Computed values

| Crystal | Symmetry | Functional | Calculated least direct gap [eV] | expt. |
|---|---|---|---|---|
| Li2MgGeO4 | C2221 | hybrid DFT (HSE06) | 5.74 | Li2MgGeO4 (orthorhombic Pmn2_1, Pmn21): band gap = 5.47 eV (powder, 300 K, diffuse reflectance spectroscopy) |